With PBEsol, we obtain for Au4PbSiP2Bi2 (Amm2) a volume of 25 Å³ per atom. With PBEsol, we obtain for PtIr$_{7}$ (Cmmm, orthorhombic) (-1.2% (010) biaxial strain) a volume of 14 Å³ per atom. Calculations on CdNa$_{2}$SiO$_{4}$ (C222$_{1}$, orthorhombic) with MACE-MPA-0 (machine-learned potential) yield a volume of 15 Å³ per atom. With SevenNet-0 (machine-learned potential), we obtain for skutterudite cobalt triphosphide a volume of 14 Å³ per atom. In experiments on CoP3 (Im-3), the volume is 14.33 Å³/atom (diffraction). With LDA, we obtain for ordered In$_{0.5}$Ga$_{0.5}$Sb (Pm, monoclinic) a volume of 31 Å³ per atom. Calculations on tetragonal tin monoxide (Cmce symmetry prior to optimization) with PBE+D3(BJ) yield a volume of 18 Å³ per atom. Experimentally, it has a volume of 17.48 Å³/atom (diffraction). With GFN1-xTB (tight binding), we obtain for Ti$_{4}$C$_{3}$N (R$\bar{3}$m, rhombohedral) (-1.5% (0001) biaxial strain) a volume of 9 Å³ per atom. With PBE, we obtain for Al$_{2}$GaSb$_{2}$As (Imm2, orthorhombic) (+0.5% (001) biaxial strain) a volume of 28 Å³ per atom.